NbAs in I41md by PET-OMat-S (machine-learned potential) -> mean atomic volume 17.9 Å³/atom [expt.: volume = 17.39 Å³/atom (diffraction)]
VSnS3Se in P3m1 by DFT-PBE -> calculated bandgap energy 0.00 eV